According to r2SCAN, BiIr2O6 (space group P-31m) has an elongation of the equilibrium crystal habit of 1, a degree of flatness of the equilibrium particle shape of 1.8, a weighted surface energy γ̄ (Wulff shape) of 0.90 J/m², a formation energy E_f of 5 nm NPs of -0.846 eV per atom and a particle sphericity from the Wulff construction of 0.88. According to RPBE, the (001) surface of LiSmSi (space group P4/nmm) (slab: large) has an adsorption energy of atomic hydrogen at the GGA-RPBE level of 0.22 eV, a CO adsorption energy using the revised PBE functional of Hammer, Hansen and Nørskov of -0.67 eV and a RPBE-calculated ΔE_ads(H) − ΔE_ads(CO) of 0.89 eV. According to r2SCAN, Zr4O (space group No. 148) has a total magnetic moment per atom of 0.00 μ_B/atom. According to r2SCAN+rVV10, the (210) facet of Heusler Fe2TiSn has a work function φ of 3.62 eV. At the HSEsol level, AgCd2InSe4 (space group No. 121) shows a heat of formation of -0.63 eV per atom. At the r2SCAN level, Rb17Na6InAl8F48 (space group No. 225) shows a hole self-trapping energy of 1.64 eV and a STH level depth of 3.27 eV. Experiment gives Lu3Al5O12 (Ia-3d) a density of 6.73 g/cm³ (garnet, theoretical density from lattice constant). At the r2SCAN level, lutetium aluminum garnet (LuAG) shows a mass per unit volume of 6.72 g/cc, an energy above the convex hull of competing phases of -22 meV per atom and a cohesive energy of 6.81 eV per atom. At the r2SCAN level, Ac8Pd9Se12 (space group No. 122) shows a heat of formation of -1.50 eV per atom. Measurements on GaSe (R3m) find a band gap of 2.1 eV (Photoluminescence) and a band gap of 2.0 eV. Measurements on GaSe (hexagonal, P63/mmc) find a density of 5.03 g/cm³. According to HSE06+D3, gamma-gallium selenide (space group No. 160) has a calculated Eg^dir of 1.81 eV, a calculated energy gap including spin-orbit interaction of 1.71 eV, a mass per unit volume of 5.21 g/cc and an energy above the convex hull of competing phases of -85 meV per atom. At the r2SCAN level, PdIn2I8 (space group No. 12) shows a high-frequency dielectric constant ε∞ (r2SCAN) of 4.99. According to r2SCAN, BeGa2SiN4 (space group No. 7) has a total magnetic moment per atom of 0.00 μ_B/atom. At the r2SCAN+rVV10 level, Cu4Sc3Te6 (space group No. 12) shows a heat of formation of -0.73 eV per atom. At the r2SCAN level, Ni2CuZn2Si (space group P4/mmm) shows a bulk modulus of 163 GPa. At the DD-RSH-CAM level, corundum (aluminum oxide) shows a calculated DD-RSH-CAM direct–fundamental gap difference Eg,dir − Eg of 0.00 eV. At the r2SCAN level, LiNb6O12 (space group No. 1) shows a mass per unit volume of 5.83 g/cc, an energy above the convex hull of competing phases of 66 meV per atom, a cohesive energy of 6.60 eV per atom and a DOS at EF of 0.18 per eV per atom. According to r2SCAN, Sc2HfTiOs4 (space group I4/mmm) has a mass per unit volume of 13.91 g/cc, a cohesive energy of 7.02 eV per atom and a DOS at EF of 0.59 per eV per atom. At the r2SCAN+rVV10 level, MoGa2 (space group No. 70) shows a bulk modulus of 166 GPa. According to HSE06, Zn(OH)Cl (space group No. 186) has a calculated Eg^dir of 4.46 eV. At the r2SCAN level, the (20-21) facet of Ti2Co3Ni3 (space group No. 187) shows an E_surf of 2.49 J/m². According to r2SCAN+rVV10, Hf2TaCl (space group No. 166) has an interlayer slip barrier per unit area of 1.11 meV Å⁻² and a sliding barrier ΔE_slide (larger value if there are two inequivalent gaps) of 1.11 meV Å⁻². According to r2SCAN+rVV10, InGaS3 (space group R3m) has a bulk modulus of 42 GPa. According to r2SCAN, Co2NiGe7 (space group No. 139) has a total magnetic moment per atom of 0.00 μ_B/atom. According to r2SCAN, the (100) facet of Na2AgSb (space group No. 63) has an E_surf of 0.34 J/m². At the r2SCAN level, YbIrGa (space group Pnma) shows a mass per unit volume of 12.92 g/cc, an energy above the convex hull of competing phases of -10 meV per atom, a cohesive energy of 4.83 eV per atom and a DOS at EF of 0.84 per eV per atom.